| crystal | symmetry | case | functional | remark | result | experiment |
|---|---|---|---|---|---|---|
| GaAlO3 | No. 4 | uniaxial [100] strain of -0.75% | PBEsol | - | strain-induced change in total energy 0.264 meV per atom; stress along the uniaxial loading direction (positive for tension) -0.626 GPa | - |
| SnGe | I-4m2 | - | MACE-MPA-0 (machine-learned potential) | - | frequency of the lowest Γ-point optical mode (negative values denote imaginary frequencies) 41.46 cm-1 | - |
| MnPtAgSn | F-43m | on the lattice of MnPtAgGe | PW91 | - | electronic density of states near the Fermi level (within about 0.2 eV) 0.330 states/eV per atom; average Fermi velocity 6.631 10⁵ m/s; spin polarization ratio near the Fermi energy -2.41 %; maximum atom-resolved spin moment 3.663 μ_B | - |
| MgSnCTe | No. 160 | - | PET-MAD-S 1.6 (machine-learned potential) | - | frequency of the lowest Γ-point optical mode (negative values denote imaginary frequencies) 95.28 cm-1 | - |
| PtCoGeSi | No. 6 | +3% (100) biaxial strain | PET-OMAD-S (machine-learned potential) | - | strain-induced change in total energy 18.29 meV per atom; avg. in-plane stress (+ = tension) 6.922 GPa | - |
| B1 lithium chloride | - | +1% (001) biaxial strain | PBE+D3(BJ) | - | frequency of the lowest Γ-point optical mode (negative values denote imaginary frequencies) 200.0 cm-1 | - |
| TiGeO4 | No. 47 | - | WC | - | average electron effective mass 0.46 m0 | - |
| cubic diamond (carbon) | - | - | SCAN | - | calculated band-gap energy 4.56 eV | band gap = 5.47 eV (diamond) |
| ZrSiGeC | No. 160 | - | PW91 | - | V/N 18.8 A^3/atom | - |
| SiO2 (silica) | No. 179 | - | PBE | - | formation energy per atom -2.72 eV per atom | SiO2 (phase not stated): formation enthalpy = -910.9 kJ/mol, or -3.147 eV/atom (298.15 K, solid) |
| α-GaPO4 | P3121 | +2.4% biaxial strain in the (0001) plane, other dimensions held | LDA | - | average electron effective mass 0.55 m0 | - |
| Cu2SeBr2 | No. 47 | at p = 1 GPa | LDA | - | electronic density of states near the Fermi level (within about 0.2 eV) 0.715 states/eV per atom | - |
| Hf2ZrCN2 | No. 139 | (001)-plane biaxial strain: -2.4%, cell clamped out of plane | PET-MAD-S 1.6 (machine-learned potential) | - | strain-induced change in total energy 27.68 meV per atom; avg. in-plane stress (+ = tension) -16.66 GPa | - |
| TiSi3O8 | P3 | - | PBEsol | - | V/N 17.7 A^3/atom | - |
| TiSi (titanium monosilicide) | No. 65 | - | LDA | - | V/N 13.7 A^3/atom | - |
| Bi3SbTe6 | - | free-standing 2D crystal | PBEsol | - | lattice constant a 4.307 Å; b-axis lattice constant 7.479 Å; average nearest-neighbor distance ⟨d_NN⟩ 3.037 Å; thickness between the outermost atoms 7.483 Å | - |
| KI (potassium iodide) | - | free-standing 2D crystal | r2SCAN | - | average nearest-neighbor distance ⟨d_NN⟩ 3.501 Å; thickness between the outermost atoms 3.667 Å; lattice constant a 4.947 Å; average distance from the K site to its 5 nearest neighbors 3.506 Å | - |
| Mn6PtNiN2 | P4/mmm | +2.4% biaxial strain in the (001) plane | LDA | - | lattice constant a 3.751 Å; lattice constant c 7.237 Å; ρ_calc 9.968 g/cc; average nearest-neighbor distance ⟨d_NN⟩ 1.993 Å; shortest N–neighbor distance in the first coordination shell 1.796 Å; first-shell N bond distance (max.) 1.876 Å | - |
| Mo3Ag | P2/m | - | LDA | - | V/N 15.3 A^3/atom | - |
| Nb3Co3Ge2Si | No. 189 | - | PBEsol | - | net spin moment 0.16 μB per atom | - |
| CaAl2ZrO6 | No. 155 | - | LDA | - | calculated band-gap energy 3.72 eV | - |
| LiGdSe2 | No. 166 | - | PBE | - | calculated band-gap energy 1.10 eV | - |
| BaSrTi2O6 (BST50) | No. 225 | strained +1.5% in shear between [110] and [001] | PBE | doubtful: the result may have an error that comes from the set-up or the analysis | average electron effective mass 0.61 m0 | - |
| CaBaHfZrO6 | No. 6 | uniaxial [100] strain of +3% | r2SCAN | - | strain-induced change in total energy 6.482 meV per atom; stress along the uniaxial loading direction (positive for tension) 5.058 GPa | - |